Calculated properties

According to PBEsol, Zn3SSeTe (space group Imm2) (remark: doubtful) has a static dielectric constant of 11. According to HSE06, AgSc2In (space group P4/mmm) (remark: doubtful) has a mean Fermi velocity of 5.033 10⁵ m/s. According to PBEsol, Cu6InGa (space group P-6m2) has a formation energy of 0.0 eV per atom. According to LDA, Hg2Mg2Se3Te (space group P-4m2) has an elastic constant C33 of 54.09 GPa, an elastic constant C44 of 21.71 GPa, a Poisson's ratio (Hill average) of 0.365, a longitudinal speed of sound in a polycrystal of 3.411 km/s, a transverse speed of sound in a polycrystal of 1.571 km/s and an elastic Debye temperature of 173.5 K. At the PET-OMat-S (machine-learned potential) level, Na2ZnO2 (space group I4/mmm) (remark: without LO-TO splitting) shows a highest zone-center phonon of 724 cm⁻¹. According to PBEsol+SOC, AlCoRhNi (space group Pmmm) has a magnetic moment of 0.5 μB per atom. At the PET-MAD-S 1.6 (machine-learned potential) level, CaCuN (space group P42/mmc) shows a bulk modulus of 98 GPa. According to HSE06, Hg3CdSeTe3 (space group Pmm2) has a calculated band gap of 0.2 eV. According to r²SCAN, Al2Ga2GeSb2Te (space group C2) has a hole mass (harmonic mean over directions) of 0.244 m_e, a highest zone-centre vibration of the computed cell of 354.4 cm⁻¹ and an energy of mixing from Ga4GeSb2Te and Al4GeSb2Te in the I-42m structure of 1.852 meV/atom. At the r2SCAN0 level, Cd3Hg2Zn3S8 (space group P3m1) shows a calculated smallest direct gap of 2.511 eV. According to TM, PbSe (space group I4/mmm) (at 2 GPa) has a calculated smallest direct gap of 1.007 eV. In the lab, PbSe (rocksalt, Fm-3m) at ambient pressure shows a smallest direct gap of 0.29 eV (300 K, direct). According to N12, B2NP (space group P3m1) has an elastic constant C13 of 58.81 GPa, an elastic constant C33 of 679.8 GPa, an elastic constant C44 of 177.8 GPa, a Poisson's ratio (Hill average) of 0.168, a Vickers hardness (empirical estimate) of 28.89 GPa and a longitudinal speed of sound in a polycrystal of 12.12 km/s. According to r²SCAN, Al2BP2As (space group P3m1) ((0001) biaxial strain, ε = -0.5%) has a lattice constant a of 3.692 Å, a lattice constant c of 9.237 Å, a density of 3.071 g/cm³, a mean distance to the nearest neighbour of 2.183 Å, a shortest distance from B to its first shell of neighbours of 1.969 Å and a longest distance from B to its first shell of neighbours of 1.969 Å. At the PBEsol level, Cd4MgSeTe4 (space group I-4m2) shows a volume of 33 Å³ per atom. According to r²SCAN, Y2CrN (space group R-3m) ((0001)-plane biaxial strain: +3%, cell clamped out of plane) has a mean distance to the nearest neighbour of 2.672 Å, a shortest distance from Cr to its first shell of neighbours of 3.330 Å and a longest distance from Cr to its first shell of neighbours of 3.553 Å. At the r²SCAN level, In5N4 (space group R-3m) shows a density of states within about 0.2 eV of the Fermi level of 0.073 states/eV per atom. According to sX-LDA, alpha-GeSe (space group Pnma) (+1% uniaxial strain along [010], other dimensions held) has a calculated band gap of 1.2 eV. In experiments on unstrained GeSe (orthorhombic, Pnma), the band gap is 1.14 eV (single crystal). At the PBEsol on HSE06 bands + SOC level, Mg3CdO4 (space group P3m1) shows an electron mobility at 300 K (mean over directions) of 110.7 cm²/(V s), an electron mobility at 300 K (in the basal plane) of 118.8 cm²/(V s) and an electron mobility at 300 K (along c) of 94.47 cm²/(V s). According to PET-OMat-S (machine-learned potential), 2H-copper aluminum oxide (space group P63/mmc) ((11-20) biaxial strain, ε = +1%) has an energy relative to the unstrained cell of 2.781 meV/atom and a mean in-plane stress, positive in tension of 4.277 GPa. According to PET-OMAD-S+D3(BJ) (machine-learned potential), Ga5AlN6 (space group P3m1) has a volume of 11 Å³ per atom. At the HSE06 level, BeMgSn2Sb4 (space group I-42m) shows a calculated band gap of 0.3 eV. According to optB88-vdW, NaAuTe (space group F-43m) has a volume of 26 Å³ per atom. As measured, NaAuTe (P63/mmc) has a volume of 25.54 Å³/atom (diffraction). At the r²SCAN level, Eu3Mg2Cu2P4 (space group P-3m1) shows a density of states within about 0.4 eV of the Fermi level of 1.614 states/eV per atom, a spin polarisation near the Fermi level of 98.57 %, a shear modulus (Hill average) of 50.08 GPa, a Young's modulus (Hill average) of 120.8 GPa, an elastic constant C11 of 145.7 GPa and an elastic constant C12 of 38.68 GPa. At the r²SCAN level, Nb3VAu3 (space group P-6m2) (remark: not the ground state) shows a calculated band gap of 0.0 eV. According to PBEsol on HSE06 bands + SOC, BaCd2O3 (space group P-3m1) has an electron mobility at 300 K (mean over directions) of 204.4 cm²/(V s), an electron mobility at 300 K (in the basal plane) of 219.8 cm²/(V s) and an electron mobility at 300 K (along c) of 173.4 cm²/(V s). At the HSE03+SOC level, CoCuSn2 (space group P-3m1) shows a volume of 18 Å³ per atom. At the PBEsol+D3(BJ) level, zinc silicon nitride (space group R-3m) (+2.4% [0001] uniaxial strain) shows a hole mass (harmonic mean over directions) of 0.659 m_e. At the LAK level, VW (space group Cmme) (on the lattice of TaW) shows a density of states within about 0.2 eV of the Fermi level of 1.063 states/eV per atom and a mean Fermi velocity of 3.557 10⁵ m/s. According to LDA (VWN), IrPt (space group P4/nmm) has a calculated band gap of 0.0 eV. At the MS0 level, Hf4CF3 (space group Pm-3m) shows a formation energy of -0.9 eV per atom. According to r2SCAN+D3(BJ), WSnS2Se2 (space group P-6m2) has a lattice constant a of 3.429 Å, a lattice constant c of 12.71 Å, a density of 6.734 g/cm³ and a mean distance to the nearest neighbour of 2.568 Å. According to HSE06, Cd4Hg2STe5 (space group P3m1) ((0001) biaxial strain, ε = -2%) has a calculated smallest direct gap of 0.331 eV, an energy relative to the unstrained cell of 6.833 meV/atom and a mean in-plane stress, positive in tension of -1.649 GPa.